formula, symmetry, system, theory, result, experiment
HfO6Sr2Zr, Amm2, at 12 GPa, DFT-PBE, maximum first-shell Zr–neighbour separation r_max 2.048 Å; (V − V0)/V0 -6.609 %, -
ZrO2, Pca21, +2.4% uniaxial strain along [001], rigid-ion Morse (force field), atomic volume 11.6 Å³ per atom, unstrained ZrO2 (Pca21): volume 11.28 Å³/atom (diffraction)
ordered AgCl0.5Br0.5, R-3m, -, SevenNet-0 (machine-learned potential), Voigt–Reuss–Hill shear modulus 4.59 GPa; VRH Young's modulus 13.28 GPa; second-order elastic constant C11 49.44 GPa; second-order elastic constant C12 39.52 GPa; second-order elastic constant C13 37.60 GPa; second-order elastic constant C33 47.63 GPa, -
lanthanum silver oxysulfide, P3m1, -, DFT-PBEsol, a-axis lattice constant 4.133 Å; c lattice constant 5.781 Å; theoretical density 5.726 g/cc; average nearest-neighbor distance ⟨dNN⟩ 2.392 Å; minimum first-shell distance around La 2.386 Å; maximum first-shell La–neighbour separation r_max 2.386 Å, "LaAgOS (P4/nmm): density 6.3 g/cm³ (directly measured, not from X-ray cell, measured density)"
C2Ge2PbSi3, Cm, +0.5% biaxial strain in the (001) plane, DFT-PBEsol, maximum first-shell Si–neighbour separation r_max 1.954 Å; relative change in the (001) interplanar spacing -0.310 %, -
ordered W0.25Mo0.75Ru3, Pmm2, -, PET-OMat-S (machine-learned potential), min. optical phonon freq. at Γ (imag. as negative) 84.20 cm^-1, -
monoclinic ClKO3, -, -, DFT-PBEsol, formation energy from the elements -0.85 eV/atom, formation enthalpy -93.5 kcal/mol (298 K)
Pt4YZr, F-43m, on the lattice of ScZrPt4, DFT-PBE, "near-Fermi-level density of states (DOS, window half-width ≈ 0.2 eV) 0.583 states/eV per atom", -
C2N3Nb3Ti2, Amm2, -, DFT-PBE, total magnetic moment per atom 0.03 Bohr magnetons per atom, -
bismuth indate, Pnma, +1% biaxial strain in the (001) plane, PBE+D3, strain energy 1.840 meV atom⁻¹; average in-plane stress (σxx + σyy)/2 (tensile > 0) 2.033 GPa, -
hafnium(IV) selenide, -, "freestanding sheet, +1.6% biaxial strain in its plane", SevenNet-0+D3(BJ) (machine-learned potential), min. optical phonon freq. at Γ (imag. as negative) 99.49 cm^-1, -
ordered Ta0.5Nb0.5C, P-6m2, -, DFT-r2SCAN, atomic volume 13.0 Å³ per atom, -
Mo6AlPt, Pm-3, -, revPBE, "near-Fermi-level density of states (DOS, window half-width ≈ 0.2 eV) 0.636 states/eV per atom", -
CoNiO6Ti2, R3, +1.5% uniaxial strain along [0001], DFT-PBEsol, "maximum local spin moment 2.502 μB; strain energy 1.227 meV atom⁻¹; axial stress under uniaxial loading (tensile positive) 2.960 GPa; near-Fermi-level density of states (DOS, window half-width ≈ 0.2 eV) 0.699 states/eV per atom; spin polarisation in the vicinity of the Fermi level -100 %", -
columbium carbide, P6_3/mmc, -, DFT (LDA), calculated band gap Eg 0.00 eV, "NbC (Fm-3m): band gap 0 eV (a metal, no gap)"
HfO6Pb2Zr, Pmm2, -, vdW-DF-cx, calculated smallest valence-to-conduction band gap at the same k-point 2.414 eV, -